Calculations on Al<sub>2</sub>PBr (R3m, rhombohedral) with GW (G0W0 from PBEsol) yield a calculated smallest direct gap of 1.281 eV. Calculations on Zn2Hg2S2TeSe (Pm) with PET-OMat-S (machine-learned potential) yield a bulk modulus of 49 GPa. With GGA-PBE, we obtain for Ti<sub>2</sub>C (titanium carbide) (Fd-3m, cubic) ((110) biaxial strain, ε = +1.6%) a density of states within about 0.4 eV of the Fermi level of 0.532 states/eV per atom. Calculations on In<sub>4</sub>P<sub>2</sub>AsSb (P-42m, tetragonal) with MACE-MPA-0+D3(BJ) (machine-learned potential) yield a lowest optical phonon at the zone centre (negative if imaginary) of 49.19 cm⁻¹. Calculations on FeAs<sub>2</sub> (iron arsenide) (Pnnm, orthorhombic) with GGA-PBE (remark: doubtful: the gap is so narrow that the bands may be inverted) yield an electron effective mass of 1.37 m_e. With r²SCAN, we obtain for CoNi<sub>3</sub>Ge<sub>4</sub> (cobalt nickel germanide) (R3, rhombohedral) (remark: doubtful: it includes the strain energy of another functional's geometry) a formation energy of -0.07 eV/atom. With PBE+D3(BJ), we obtain for ReSSe (R3m, rhombohedral) a lowest optical phonon at the zone centre (negative if imaginary) of 156.0 cm⁻¹. Calculations on KCo<sub>2</sub>In<sub>9</sub> intermetallic (P6/mmm, hexagonal) with GGA-PBEsol yield a volume of 22.8 Å³/atom. Experiment gives KCo2In9 (P6/mmm) a volume of 23.63 Å³/atom (293 K, diffraction).